Simulation summary

PET-OMat-S (machine-learned potential) predicts that YScInN3 (Imm2) has a Voigt–Reuss–Hill shear modulus of 93.89 GPa, a VRH-averaged elastic modulus E of 235.9 GPa, a polycrystalline Poisson's ratio ν (Hill average) of 0.256, a speed of sound (longitudinal, polycrystalline) of 6.839 km/s, a transverse elastic wave velocity in the polycrystal of 3.915 km/s and an elastic Debye temperature θD of 548.9 K. optB88-vdW predicts that BiSSbTe2 (R3m, #160) has a Voigt–Reuss–Hill shear modulus of 18.15 GPa, a VRH-averaged elastic modulus E of 45.33 GPa, a single-crystal elastic constant C11 of 74.79 GPa, a single-crystal elastic constant C12 of 19.45 GPa and a single-crystal elastic constant C13 of 18.39 GPa. MACE-MPA-0 (machine-learned potential) predicts that BaO9Sr2Ta3 (P4/mmm, #123) has a Voigt–Reuss–Hill shear modulus of 71.88 GPa, a VRH-averaged elastic modulus E of 189.7 GPa, a single-crystal elastic constant C11 of 331.0 GPa, a single-crystal elastic constant C12 of 97.99 GPa, a single-crystal elastic constant C13 of 97.03 GPa and a single-crystal elastic constant C33 of 330.7 GPa. PET-OMAD-S (machine-learned potential) predicts that TiVRe (Imma) has a Voigt–Reuss–Hill shear modulus of 58.88 GPa, a VRH-averaged elastic modulus E of 160.6 GPa, a polycrystalline Poisson's ratio ν (Hill average) of 0.364, a speed of sound (longitudinal, polycrystalline) of 5.134 km/s, a transverse elastic wave velocity in the polycrystal of 2.373 km/s and an elastic Debye temperature θD of 322.0 K. SevenNet-0 (machine-learned potential) predicts that N8Si3Zr3 (R-3m, #166) has a Voigt–Reuss–Hill shear modulus of 72.51 GPa, a VRH-averaged elastic modulus E of 197.5 GPa, a single-crystal elastic constant C11 of 318.6 GPa, a single-crystal elastic constant C12 of 180.9 GPa, a single-crystal elastic constant C13 of 181.9 GPa and a single-crystal elastic constant C33 of 435.7 GPa. SevenNet-l3i5 (machine-learned potential) predicts that C4Nb5Ta2Ti (P3m1, #156) has a Voigt–Reuss–Hill shear modulus of 79.00 GPa, a VRH-averaged elastic modulus E of 209.6 GPa, a single-crystal elastic constant C11 of 313.4 GPa, a single-crystal elastic constant C12 of 116.4 GPa, a single-crystal elastic constant C13 of 147.1 GPa and a single-crystal elastic constant C33 of 381.2 GPa. MACE-MPA-0+D3(BJ) (machine-learned potential) gives 1T-SSeSn a Voigt–Reuss–Hill shear modulus of 19.48 GPa, a VRH-averaged elastic modulus E of 48.66 GPa, a single-crystal elastic constant C11 of 109.7 GPa, a single-crystal elastic constant C12 of 37.78 GPa, a single-crystal elastic constant C13 of 8.33 GPa and a single-crystal elastic constant C33 of 30.36 GPa. CHGNet 0.3.0 (machine-learned potential) gives B2 LuMg a Voigt–Reuss–Hill shear modulus of 8.23 GPa, a VRH-averaged elastic modulus E of 23.50 GPa, a single-crystal elastic constant C11 of 55.63 GPa, a single-crystal elastic constant C12 of 54.12 GPa, a single-crystal elastic constant C44 of 23.91 GPa and a polycrystalline Poisson's ratio ν (Hill average) of 0.428. PET-OMat-S (machine-learned potential) gives Mn2Fe2PtNi3 (Amm2) a Voigt–Reuss–Hill shear modulus of 63.14 GPa and a VRH-averaged elastic modulus E of 164.4 GPa. PBE predicts that AgBaF6Ga (P312, #149) has a Voigt–Reuss–Hill shear modulus of 14.76 GPa, a VRH-averaged elastic modulus E of 40.29 GPa, a single-crystal elastic constant C11 of 76.48 GPa, a single-crystal elastic constant C12 of 54.46 GPa and a single-crystal elastic constant C13 of 37.40 GPa. PET-MAD-S 1.6 (machine-learned potential) predicts that δ-H2Y has a Voigt–Reuss–Hill shear modulus of 47.21 GPa, a VRH-averaged elastic modulus E of 115.9 GPa, a single-crystal elastic constant C11 of 115.8 GPa, a single-crystal elastic constant C12 of 48.57 GPa, a single-crystal elastic constant C44 of 59.30 GPa and a polycrystalline Poisson's ratio ν (Hill average) of 0.228. Experimentally, it has a shear modulus of 56.6 GPa (polycrystal, resonant ultrasound spectroscopy) and a Young's modulus of 139 GPa (polycrystal, resonant ultrasound spectroscopy). PET-MAD-S 1.6 (machine-learned potential) gives TaHf2C3 (Immm) a Voigt–Reuss–Hill shear modulus of 162.8 GPa, a VRH-averaged elastic modulus E of 396.7 GPa, a polycrystalline Poisson's ratio ν (Hill average) of 0.219, a speed of sound (longitudinal, polycrystalline) of 5.832 km/s, a transverse elastic wave velocity in the polycrystal of 3.499 km/s and an elastic Debye temperature θD of 504.1 K. PET-OMat-S (machine-learned potential) predicts that CoFe9Pt2 (P4/mmm, #123) has a Voigt–Reuss–Hill shear modulus of 61.10 GPa, a VRH-averaged elastic modulus E of 163.2 GPa, a single-crystal elastic constant C11 of 271.1 GPa, a single-crystal elastic constant C12 of 69.82 GPa, a single-crystal elastic constant C13 of 154.4 GPa and a single-crystal elastic constant C33 of 192.7 GPa. PBEsol gives AlBN4Sc2 (P4/mmm, #123) a Voigt–Reuss–Hill shear modulus of 150.0 GPa, a VRH-averaged elastic modulus E of 362.1 GPa, a single-crystal elastic constant C11 of 427.6 GPa, a single-crystal elastic constant C12 of 23.91 GPa, a single-crystal elastic constant C13 of 146.7 GPa and a single-crystal elastic constant C33 of 372.1 GPa. PET-OMat-S (machine-learned potential) predicts that Ge2PbSi (P-4m2, #115) has a Voigt–Reuss–Hill shear modulus of 24.75 GPa, a VRH-averaged elastic modulus E of 63.43 GPa, a polycrystalline Poisson's ratio ν (Hill average) of 0.282, a speed of sound (longitudinal, polycrystalline) of 3.740 km/s, a transverse elastic wave velocity in the polycrystal of 2.062 km/s and an elastic Debye temperature θD of 227.7 K. PBEsol gives Ca3SiSe (Imma) a Voigt–Reuss–Hill shear modulus of 13.03 GPa, a VRH-averaged elastic modulus E of 34.86 GPa, a polycrystalline Poisson's ratio ν (Hill average) of 0.338, a speed of sound (longitudinal, polycrystalline) of 4.592 km/s and a transverse elastic wave velocity in the polycrystal of 2.271 km/s. PBE predicts that ordered Cd0.5Mg0.5S0.5Se0.5 (P3m1, #156) has a Voigt–Reuss–Hill shear modulus of 16.49 GPa, a VRH-averaged elastic modulus E of 44.43 GPa, a single-crystal elastic constant C11 of 72.23 GPa, a single-crystal elastic constant C12 of 39.98 GPa and a single-crystal elastic constant C13 of 33.47 GPa. SevenNet-l3i5 (machine-learned potential) gives rock-salt LaS (Fm-3m) a Voigt–Reuss–Hill shear modulus of 29.59 GPa, a VRH-averaged elastic modulus E of 79.39 GPa, a single-crystal elastic constant C11 of 183.7 GPa, a single-crystal elastic constant C12 of 33.28 GPa, a single-crystal elastic constant C44 of 13.97 GPa and a polycrystalline Poisson's ratio ν (Hill average) of 0.341. EAM (force field) gives FePtPd (Imm2) a Voigt–Reuss–Hill shear modulus of 63.82 GPa, a VRH-averaged elastic modulus E of 175.6 GPa, a polycrystalline Poisson's ratio ν (Hill average) of 0.376, a speed of sound (longitudinal, polycrystalline) of 4.681 km/s, a transverse elastic wave velocity in the polycrystal of 2.086 km/s and an elastic Debye temperature θD of 294.4 K. RPBE predicts that SnGe (F-43m) has a Voigt–Reuss–Hill shear modulus of 27.91 GPa, a VRH-averaged elastic modulus E of 68.41 GPa, a single-crystal elastic constant C11 of 68.62 GPa, a single-crystal elastic constant C12 of 27.93 GPa and a single-crystal elastic constant C44 of 34.51 GPa. r²SCAN gives AuCuO2Rb2 (C2/m, #12) a Voigt–Reuss–Hill shear modulus of 7.65 GPa, a VRH-averaged elastic modulus E of 20.57 GPa, a polycrystalline Poisson's ratio ν (Hill average) of 0.344, a speed of sound (longitudinal, polycrystalline) of 2.528 km/s and a transverse elastic wave velocity in the polycrystal of 1.234 km/s. PBE predicts that Ba2LaO6Sb (R-3, #148) (remark: doubtful) has a Voigt–Reuss–Hill shear modulus of 28.53 GPa, a VRH-averaged elastic modulus E of 79.06 GPa, a single-crystal elastic constant C11 of 167.0 GPa, a single-crystal elastic constant C12 of 106.5 GPa and a single-crystal elastic constant C44 of 36.42 GPa. PET-OMat-S (machine-learned potential) predicts that Lu2ScNb (Pmm2) has a Voigt–Reuss–Hill shear modulus of 34.29 GPa, a VRH-averaged elastic modulus E of 87.31 GPa, a polycrystalline Poisson's ratio ν (Hill average) of 0.273, a speed of sound (longitudinal, polycrystalline) of 3.647 km/s, a transverse elastic wave velocity in the polycrystal of 2.037 km/s and an elastic Debye temperature θD of 232.4 K. GFN1-xTB (tight binding) gives diamond cubic Si (Fd-3m, #227) a Voigt–Reuss–Hill shear modulus of 46.79 GPa, a VRH-averaged elastic modulus E of 118.4 GPa, a single-crystal elastic constant C11 of 129.1 GPa, a single-crystal elastic constant C12 of 61.46 GPa, a single-crystal elastic constant C44 of 58.17 GPa and a polycrystalline Poisson's ratio ν (Hill average) of 0.265. Experimentally, it has a shear modulus of 66.2 GPa, a Young's modulus of 170 GPa (single crystal, LSI chip), a C11 of 167.4 GPa (single crystal, 298 K), a C12 of 63.9 GPa (diamond, single crystal, pure), a C44 of 79.2 GPa (cubic, single crystal, 298 K) and a Poisson's ratio of 0.22 (298 K). PET-OMat-S (machine-learned potential) predicts that HfZr2N3 (P-3m1) has a Voigt–Reuss–Hill shear modulus of 140.8 GPa, a VRH-averaged elastic modulus E of 351.8 GPa, an energy per atom referenced to the P-6m2 atomic arrangement of 0.994 meV atom⁻¹, a polycrystalline Poisson's ratio ν (Hill average) of 0.249, a speed of sound (longitudinal, polycrystalline) of 6.739 km/s and a transverse elastic wave velocity in the polycrystal of 3.893 km/s. MACE-MPA-0 (machine-learned potential) gives Cl2CoF2Fe (Cmmm, #65) a Voigt–Reuss–Hill shear modulus of 29.55 GPa and a VRH-averaged elastic modulus E of 77.05 GPa. GFN1-xTB (tight binding) gives Ga4NP3 (R3m) a Voigt–Reuss–Hill shear modulus of 36.84 GPa, a VRH-averaged elastic modulus E of 94.37 GPa, a single-crystal elastic constant C11 of 126.1 GPa, a single-crystal elastic constant C12 of 52.22 GPa, a single-crystal elastic constant C13 of 37.13 GPa and a single-crystal elastic constant C33 of 140.5 GPa. PBEsol predicts that GaAl2N3 (I-4m2) has a Voigt–Reuss–Hill shear modulus of 114.3 GPa, a VRH-averaged elastic modulus E of 287.5 GPa, a single-crystal elastic constant C11 of 390.5 GPa, a single-crystal elastic constant C12 of 49.37 GPa and a single-crystal elastic constant C13 of 155.5 GPa. PET-OMAD-S (machine-learned potential) gives Ge6Si5Ta (C2, #5) a Voigt–Reuss–Hill shear modulus of 27.05 GPa, a VRH-averaged elastic modulus E of 72.53 GPa, a polycrystalline Poisson's ratio ν (Hill average) of 0.341, a speed of sound (longitudinal, polycrystalline) of 4.850 km/s, a transverse elastic wave velocity in the polycrystal of 2.384 km/s and an elastic Debye temperature θD of 284.4 K. SevenNet-0 (machine-learned potential) gives CoFeNiV (Pmmm, #47) a Voigt–Reuss–Hill shear modulus of 43.68 GPa, a VRH-averaged elastic modulus E of 119.8 GPa, a polycrystalline Poisson's ratio ν (Hill average) of 0.372, a speed of sound (longitudinal, polycrystalline) of 5.084 km/s, a transverse elastic wave velocity in the polycrystal of 2.298 km/s and an elastic Debye temperature θD of 344.2 K. MACE-MPA-0+D3(BJ) (machine-learned potential) gives SnSi5C6 (P3m1) a Voigt–Reuss–Hill shear modulus of 134.2 GPa, a VRH-averaged elastic modulus E of 331.1 GPa, a single-crystal elastic constant C11 of 402.5 GPa, a single-crystal elastic constant C12 of 127.1 GPa, a single-crystal elastic constant C13 of 82.96 GPa and a single-crystal elastic constant C33 of 471.7 GPa. MACE-MPA-0 (machine-learned potential) gives As2Ca4Se (P-6m2, #187) a Voigt–Reuss–Hill shear modulus of 12.40 GPa, a VRH-averaged elastic modulus E of 33.38 GPa, a single-crystal elastic constant C11 of 51.89 GPa, a single-crystal elastic constant C12 of 35.17 GPa, a single-crystal elastic constant C13 of 17.99 GPa and a single-crystal elastic constant C33 of 79.36 GPa.